Calculated properties

| Compound | Symmetry | Case | Theory | Remark | Result | experimental value |
|---|---|---|---|---|---|---|
| praseodymium palladium oxide Pr$_{2}$PdO$_{4}$ | I4/mmm, tetragonal | - | r2SCAN | - | D(E) averaged from about 0.2 eV below to about 0.2 eV above E$_{F}$ 0.249 states/eV per atom | - |
| ZrWC2 | P-6m2 | -1.2% uniaxial strain along [1-100] | optB88-vdW | - | D(E) averaged from about 0.2 eV below to about 0.2 eV above E$_{F}$ 0.625 states/eV per atom; mean carrier speed at the Fermi energy 3.136 10⁵ m/s | - |
| ZrRuCo2Si4 | Pm | at 8 GPa | PBE | - | D(E) averaged from about 0.2 eV below to about 0.2 eV above E$_{F}$ 0.478 states/eV per atom | - |
| TaTi3Si4 | Pmmm | - | r2SCAN | - | D(E) averaged from about 0.2 eV below to about 0.2 eV above E$_{F}$ 0.528 states/eV per atom | - |
| VFe2Co | P4/mmm | +1.5% uniaxial strain along [100], other dimensions held | PBEsol | doubtful | D(E) averaged from about 0.2 eV below to about 0.2 eV above E$_{F}$ 1.026 states/eV per atom; mean carrier speed at the Fermi energy 2.168 10⁵ m/s; spin polarization near the Fermi level -61.86 %; largest local spin magnetic moment μ$_{spin}$ 1.845 Bohr magnetons; strain energy 2.330 meV per atom; applied uniaxial stress (σ > 0 for tension) 4.020 GPa | - |
| zinc bismuth fluoride ZnBiF$_{6}$ | R$\bar{3}$, rhombohedral | under uniaxial strain of -1.2% in the [0001] direction | PBE | - | D(E) averaged from about 0.2 eV below to about 0.2 eV above E$_{F}$ 0.265 states/eV per atom; strain energy 0.228 meV per atom; applied uniaxial stress (σ > 0 for tension) -0.386 GPa | - |
| lead bismuth niobium oxide Pb$_{2}$BiNbO$_{6}$ | P4/mmm, tetragonal | - | PBEsol | - | D(E) averaged from about 0.2 eV below to about 0.2 eV above E$_{F}$ 0.176 states/eV per atom | - |
| titanium molybdenum carbide TiMoC$_{2}$ | R$\bar{3}$m, rhombohedral | under uniaxial strain of -1.2% in the [0001] direction | r2SCAN | - | D(E) averaged from about 0.2 eV below to about 0.2 eV above E$_{F}$ 0.319 states/eV per atom; mean carrier speed at the Fermi energy 5.518 10⁵ m/s; strain energy 2.298 meV per atom; applied uniaxial stress (σ > 0 for tension) -5.854 GPa | - |
| MoTaS$_{3}$Se | P3m1, trigonal | - | PBE+rVV10L | - | D(E) averaged from about 0.2 eV below to about 0.2 eV above E$_{F}$ 0.410 states/eV per atom | - |
| copper sulfide CuS | P4$_{2}$/mmc, tetragonal | - | PBEsol | - | D(E) averaged from about 0.2 eV below to about 0.2 eV above E$_{F}$ 0.371 states/eV per atom; mean carrier speed at the Fermi energy 6.516 10⁵ m/s | - |
| ruthenium molybdenum nitride RuMoN$_{2}$ | R$\bar{3}$m, rhombohedral | at a pressure of 6 GPa | PBE+SOC | - | D(E) averaged from about 0.2 eV below to about 0.2 eV above E$_{F}$ 0.700 states/eV per atom; mean carrier speed at the Fermi energy 4.476 10⁵ m/s | - |
| iridium palladium silicide IrPd$_{3}$Si$_{4}$ | Pm, monoclinic | - | LDA | - | D(E) averaged from about 0.2 eV below to about 0.2 eV above E$_{F}$ 0.223 states/eV per atom | - |
| tantalum niobium vanadium nitride TaNb$_{2}$V$_{2}$N$_{5}$ | R3m, rhombohedral | at a pressure of 8 GPa | WC | - | D(E) averaged from about 0.2 eV below to about 0.2 eV above E$_{F}$ 0.616 states/eV per atom | - |
| tetragonal neodymium palladium silicide NdPd₂Si₂ | I4/mmm, tetragonal | +2.4% biaxial strain in the (001) plane | PBEsol | doubtful: the run may have ended in a false, metastable or unconverged electronic or spin state | D(E) averaged from about 0.2 eV below to about 0.2 eV above E$_{F}$ 3.395 states/eV per atom; spin polarization near the Fermi level 83.11 %; largest local spin magnetic moment μ$_{spin}$ 3.020 Bohr magnetons; strain energy 52.81 meV per atom | - |
| SbGaSe$_{2}$Te | Pm, monoclinic | under uniaxial strain of +3% in the [100] direction | LDA | - | D(E) averaged from about 0.2 eV below to about 0.2 eV above E$_{F}$ 0.298 states/eV per atom | - |
| L12 PtFe$_{3}$ | Pm$\bar{3}$m, cubic | - | r2SCAN | - | D(E) averaged from about 0.2 eV below to about 0.2 eV above E$_{F}$ 0.957 states/eV per atom; mean carrier speed at the Fermi energy 3.284 10⁵ m/s; spin polarization near the Fermi level -72.70 %; largest local spin magnetic moment μ$_{spin}$ 2.960 Bohr magnetons | ordered moment = 2.7 μB (for Fe) |
| Y-Hf-Fe compound YHfFe$_{4}$ | F$\bar{4}$3m, cubic | nonmagnetic calculation | LDA | - | D(E) averaged from about 0.2 eV below to about 0.2 eV above E$_{F}$ 1.767 states/eV per atom | - |
| platinum telluride PtTe$_{2}$ | P$\bar{3}$m1, trigonal | - | r²SCAN+D3(BJ) | - | D(E) averaged from about 0.2 eV below to about 0.2 eV above E$_{F}$ 0.388 states/eV per atom; mean carrier speed at the Fermi energy 5.625 10⁵ m/s | - |
| L1₁-ordered CuPt | - | at a pressure of 6 GPa | PBEsol | - | D(E) averaged from about 0.2 eV below to about 0.2 eV above E$_{F}$ 0.407 states/eV per atom; mean carrier speed at the Fermi energy 7.642 10⁵ m/s; unscreened plasma energy averaged over polarisation directions 7.218 eV; bare in-plane plasma frequency ω$_{p}$,ab 8.096 eV; ħω_p,c 5.019 eV; direction-averaged ρλ 7.871 10⁻¹⁶ Ω m² | - |
| AlGaNSb | P3m1, trigonal | with the lattice vectors of GaAlNAs | vdW-DF-cx | - | D(E) averaged from about 0.2 eV below to about 0.2 eV above E$_{F}$ 0.309 states/eV per atom; mean carrier speed at the Fermi energy 5.173 10⁵ m/s | - |
| rubidium bismuth ruthenium oxide RbBiRu$_{2}$O$_{6}$ | P4/mmm, tetragonal | - | PBE | - | D(E) averaged from about 0.2 eV below to about 0.2 eV above E$_{F}$ 0.491 states/eV per atom | - |
| ZrSeTe | - | two-dimensional crystal, uniaxial strain of +2% in the sheet plane, transverse to the shortest primitive vector | LDA | - | D(E) averaged from about 0.2 eV below to about 0.2 eV above E$_{F}$ 0.261 states/eV per atom; strain energy 1.692 meV per atom; uniaxial stress (tension positive) 0.853 N/m | - |
| B2 AuLi | - | - | AM05 | - | D(E) averaged from about 0.2 eV below to about 0.2 eV above E$_{F}$ 0.248 states/eV per atom | - |
| TiAl3N4 | P-43m | - | r2SCAN | - | D(E) averaged from about 0.2 eV below to about 0.2 eV above E$_{F}$ 0.487 states/eV per atom; largest local spin magnetic moment μ$_{spin}$ 0.556 Bohr magnetons | - |